DFT results

With r²SCAN, we obtain for Co1 Ni2 Pt1 Si4 (space group I4mm, No. 107) a lattice constant a of 3.660 Å, a lattice constant c of 14.34 Å, a density of 8.366 g/cm³, a mean distance to the nearest neighbour of 2.301 Å, a shortest distance from Ni to its first shell of neighbours of 2.289 Å and a longest distance from Ni to its first shell of neighbours of 2.290 Å. With HSE06+D3, we obtain for Hf2 S4 Se2 Sn1 (space group P3m1, No. 156) a lattice constant a of 3.674 Å, a lattice constant c of 18.48 Å, a density of 5.856 g/cm³, a mean distance to the nearest neighbour of 2.572 Å, a shortest distance from S to its first shell of neighbours of 2.532 Å and a longest distance from S to its first shell of neighbours of 2.568 Å. With r²SCAN, we obtain for Al1 Fe3 Ti2 (space group P4/mmm, No. 123) (uniaxial strain ∥ [001]: +1%) a lattice constant a of 2.908 Å, a lattice constant c of 8.760 Å, a density of 6.506 g/cm³, a mean distance to the nearest neighbour of 2.510 Å, a shortest distance from Al to its first shell of neighbours of 2.519 Å and a longest distance from Al to its first shell of neighbours of 2.908 Å. Calculations on Al9 Ni1 Ru2 Ta4 (space group P4mm, No. 99) (-4.5% biaxial strain parallel to (001)) with r²SCAN yield a lattice constant a of 3.726 Å, a lattice constant c of 16.91 Å, a density of 8.681 g/cm³, a mean distance to the nearest neighbour of 2.611 Å, a shortest distance from Ta to its first shell of neighbours of 2.635 Å and a longest distance from Ta to its first shell of neighbours of 2.902 Å. With r²SCAN, we obtain for Ge2 Ni1 Sr1 (space group Cmcm, No. 63) a lattice constant a of 4.406 Å, a lattice constant b of 17.16 Å, a lattice constant c of 4.178 Å, a density of 6.133 g/cm³ and a mean distance to the nearest neighbour of 2.592 Å. Experiment gives it a = 4.429, b = 17.42, c = 4.2 Å (single crystal, single-crystal X-ray diffraction, on the paper's own axes). With r²SCAN, we obtain for Al6 Hf1 Sc2 Zr3 (space group C2, No. 5) (Imm2 ordering, 33% unlike pairs) a lattice constant a of 9.357 Å, a lattice constant b of 12.87 Å, a lattice constant c of 4.289 Å, a density of 5.092 g/cm³ and a mean distance to the nearest neighbour of 2.971 Å. With r²SCAN, we obtain for TiWAl6 (space group C2/m) (+1% uniaxial strain along [100]) a lattice constant a of 9.298 Å, a lattice constant b of 3.769 Å, a lattice constant c of 7.635 Å, a density of 5.374 g/cm³, a mean distance to the nearest neighbour of 2.678 Å and a shortest distance from Ti to its first shell of neighbours of 2.681 Å. With r2SCAN+rVV10, we obtain for Ga2 S3 Sb2 Te3 (space group R3m, No. 160) a lattice constant a of 3.924 Å, a lattice constant c of 57.30 Å, a density of 5.619 g/cm³ and a mean distance to the nearest neighbour of 2.738 Å.